Simulation summary

Task: estimate the DFT-PBEsol result for Ti₆CuGa₂ (space group P6̄2m).
Answer: mean density of states in a window of roughly ±0.2 eV centred on E_F 1.103 states/eV per atom

Q: What does DFT-PBEsol give for SnSiP2 (space group I-42d)?
A: The formation energy from the elements is 0.01 eV/atom.

Q: What does DFT (LDA) give for chalcopyrite copper aluminum selenide (space group I4̄2d) (uniaxial [001] strain of +1%, laterally clamped)?
A: The calculated bandgap is 0.83 eV.
Experiment gives unstrained CuAlSe2 (I-42d) a band gap of 2.67 eV (295 K).

Q: What does DD-r²SCANH give for CuNbO3 (space group C2/m) (+4.5% uniaxial strain along [100], other dimensions held)?
A: The calculated minimum direct band gap is 2.568 eV.
As measured, unstrained CuNbO3 (C2/m) has a smallest direct gap of 2.09 eV (powder, diffuse reflectance).

Q: What does DFT-PBEsol give for Ca2In (space group I4/mmm) (remark: doubtful)?
A: The mean density of states in a window of roughly ±0.2 eV centred on E_F is 0.680 states/eV per atom and the ΔE (vs. P6̄2m phase) is 28.27 meV/atom.

Q: What does DFT-r2SCAN give for Sn2CrTe2F2 (space group P-4m2) (remark: not the ground state)?
A: The mean density of states in a window of roughly ±0.4 eV centred on E_F is 0.457 states/eV per atom and the maximum atom-resolved spin moment is 3.823 μB.

Task: estimate the PET-OMat-S (machine-learned potential) result for CoNi₂Cu₃Al₆ (space group Pm) (+1.5% isotropic strain within the (001) plane).
Answer: mean atomic volume 12.7 Å3/atom

Task: estimate the BLYP result for LiZrIrSn (space group F4̄3m).
Answer: directionally averaged hole effective mass (harmonic mean) 0.683 m₀, isotropic shear modulus μ (Hill approximation) 59.52 GPa, isotropic Young's modulus in the Voigt–Reuss–Hill (VRH) scheme 154.4 GPa, C11 178.0 GPa and C12 101.6 GPa

Task: estimate the DFT-HSE06 result for ScSn2N3 (space group P-3m1).
Answer: formation energy from the elements -0.06 eV/atom

Task: estimate the HSE12s result for Ti₃Fe₃CN₅ (space group P3m1).
Answer: calculated bandgap 0.00 eV

Task: estimate the CHGNet 0.3.0 (machine-learned potential) result for Hf₄GaO₈ (space group F4̄3m) (-0.5% isotropic strain within the (001) plane).
Answer: strain energy per atom 0.087 meV/atom and direction-averaged in-plane stress σ_ip (positive for tension) -0.217 GPa

Task: estimate the SevenNet-0 (machine-learned potential) result for Nb₃Al₄ (space group Immm) (remark: doubtful: it relaxed to a cell whose proportions differ from the given one's by over 8%).
Answer: isotropic shear modulus μ (Hill approximation) 17.21 GPa, isotropic Young's modulus in the Voigt–Reuss–Hill (VRH) scheme 49.35 GPa, VRH Poisson's ratio 0.434, longitudinal wave velocity of the polycrystalline aggregate 5.208 km/s, transverse sound velocity v_t of the polycrystalline aggregate 1.776 km/s and Θ_D (elastic) 234.7 K

Q: What does PET-OMAD-S (machine-learned potential) give for Sc₄ZrCd₅ (space group P4/mmm)?
A: The formation energy from the elements is -0.29 eV/atom.

Q: What does PET-OMAD-S (machine-learned potential) give for TaNbPt₈ (space group Cmmm) (remark: without LO-TO splitting)?
A: The maximum zone-center phonon frequency (no LO-TO splitting) is 251 cm-1.

Q: What does BLYP give for Sn₂MgO₃ (space group Pmn2₁)?
A: The calculated minimum direct band gap is 1.631 eV.

Task: estimate the MACE-MPA-0 (machine-learned potential) result for Sn7S5Se2 (space group C2/m).
Answer: mean atomic volume 25.9 Å3/atom

Q: What does r²SCAN+rVV10 give for Ti₂Co₃NiAl₁₀ (space group Amm2) (-0.8% [010] uniaxial strain)?
A: The mean density of states in a window of roughly ±0.4 eV centred on E_F is 0.408 states/eV per atom.

Task: estimate the SCAN+rVV10 result for Mg₂Sc₆O (space group Fm3̄m) (-3% isotropic strain within the (110) plane).
Answer: mean atomic volume 19.8 Å3/atom

Task: estimate the MS1 result for Sc2InO (space group R-3m) (at 1.5 GPa).
Answer: mean density of states in a window of roughly ±0.2 eV centred on E_F 0.305 states/eV per atom and mean magnitude of the group velocity on the Fermi surface 5.032 10⁵ m/s

Q: What does DFT-PBEsol give for Zr₃Mo₅ (space group Im3̄m)?
A: The mean atomic volume is 17.2 Å3/atom.

Task: estimate the MACE-MPA-0+D3(BJ) (machine-learned potential) result for ZrSe2O6 (space group P-3m1).
Answer: mean atomic volume 16.0 Å3/atom

Q: What does DD-r²SCANH give for CsCaSbCl6 (space group P312) (+0.5% biaxial strain in the (0001) plane)?
A: The calculated bandgap is 5.98 eV.

Q: What does SevenNet-0 (machine-learned potential) give for InAlSe₂ (space group I4̄2d)?
A: The formation energy from the elements is -0.63 eV/atom.

Task: estimate the DFT-PBEsol result for Ga₅AsSe₄ (space group Immm).
Answer: formation energy from the elements -0.35 eV/atom

Q: What does DFT-r2SCAN give for MgCdSe₂ (space group P3m1)?
A: The formation energy from the elements is -1.11 eV/atom.

Task: estimate the SevenNet-l3i5 (machine-learned potential) result for Cr₆N (space group P3̄1m).
Answer: formation energy from the elements -0.04 eV/atom

Q: What does DFT-r2SCAN give for Sn₂Ge₅Se₇ (space group R3̄m) (-3% isotropic strain within the (0001) plane)?
A: The strain energy per atom is 13.25 meV/atom and the direction-averaged in-plane stress σ_ip (positive for tension) is -2.956 GPa.

Q: What does MACE-MPA-0 (machine-learned potential) give for Na2Li2SrP2 (space group R-3m)?
A: The isotropic shear modulus μ (Hill approximation) is 29.84 GPa, the isotropic Young's modulus in the Voigt–Reuss–Hill (VRH) scheme is 72.34 GPa, the C11 is 93.82 GPa, the C12 is 27.12 GPa, the C13 is 18.49 GPa and the C33 is 67.57 GPa.

Task: estimate the SevenNet-0 (machine-learned potential) result for RuIrNi₄Al₂C (space group P4/mmm) (+3.6% [110] uniaxial strain).
Answer: strain energy per atom 7.458 meV/atom and uniaxial stress (tension positive) 5.404 GPa

Task: estimate the SevenNet-l3i5 (machine-learned potential) result for Ti₅W₃CN₃ (space group Imm2) (at a pressure of 4 GPa).
Answer: mean atomic volume 12.2 Å3/atom

Task: estimate the vdW-DF-cx result for Ta2W3 (space group R-3m) (-1.5% uniaxial strain along [0001]).
Answer: mean atomic volume 16.4 Å3/atom

Task: estimate the DFT-HSE06 result for Ta₂CrRu (space group P4/mmm).
Answer: Θ_D (elastic) 408.6 K